ZnS (#156), under uniaxial strain of -2.4% in the [0001] direction / Stillinger-Weber (force field) / V/N 20 Å³ per atom [lab value: unstrained ZnS (8-layer polytype, P63mc): volume = 19.71 Å³/atom (diffraction)]
Zr2InC MAX phase (P63/mmc), +1% biaxial strain in the (0001) plane / DFT-LDA / V/N 18 Å³ per atom
NbWSi4 (Amm2) / DFT (PBE) / V/N 14 Å³ per atom
Bi3Te2Se (P3m1) / GFN1-xTB (tight binding) / V/N 29 Å³ per atom
Cd2CuO3 (#71), under biaxial strain of +1% in the (100) plane / PET-OMAD-S (machine-learned potential) / V/N 12 Å³ per atom
zinc-blende AlP (#216), under uniaxial strain of +3.6% in the [110] direction / r2SCAN meta-GGA / V/N 21 Å³ per atom
HfZr3 (#194) / DFT (PBEsol) / V/N 22 Å³ per atom
Si2GeO6 (#5), under biaxial strain of +1.5% in the (001) plane / PET-MAD-S 1.6 (machine-learned potential) / V/N 13 Å³ per atom
YB3O6 (#72), under biaxial strain of -1.2% in the (100) plane / r²SCAN+SOC / V/N 10 Å³ per atom
Ga5AlN6 (Cm), at 5 GPa / DFT (PBE) / V/N 11 Å³ per atom
In2CTe (#160) / PET-MAD-S 1.6 (machine-learned potential) / V/N 25 Å³ per atom
Mn3WP2As2 (#6) / PET-OMat-S (machine-learned potential) / V/N 14 Å³ per atom